Q: What does DFT (r2SCAN) give for Ti<sub>2</sub>Ni<sub>3</sub>Zn (P-3m1)?
A: The cell volume per atom is 12.7 Å3/atom.

Q: What does DFT (r2SCAN) give for La<sub>2</sub>Ni<sub>4</sub>Ga<sub>3</sub>Ge (P-4m2)?
A: The cell volume per atom is 17.3 Å3/atom.

Q: What does r2SCAN+rVV10 give for RbTlMnSe<sub>2</sub> (C2/m)?
A: The cell volume per atom is 31.2 Å3/atom.

Task: estimate the r2SCAN+U+rVV10 result for Na2SrMnCl6 (R3).
Answer: cell volume per atom 25.3 Å3/atom

Q: What does r2SCAN+rVV10 give for BaAgAs (P-6m2)?
A: The cell volume per atom is 27.4 Å3/atom.
As measured, BaAgAs (P63/mmc) has a volume of 27.32 Å³/atom (diffraction).

Task: estimate the r2SCAN+U result for LiIn<sub>2</sub>CrCl<sub>6</sub> (Fm-3m).
Answer: cell volume per atom 23.6 Å3/atom

Q: What does DFT (r2SCAN) give for Ca<sub>3</sub>Zn<sub>4</sub>Ge<sub>4</sub> (Immm)?
A: The cell volume per atom is 20.4 Å3/atom.

Task: estimate the DFT (r2SCAN) result for Y5Pd2As (I4/mcm).
Answer: cell volume per atom 24.6 Å3/atom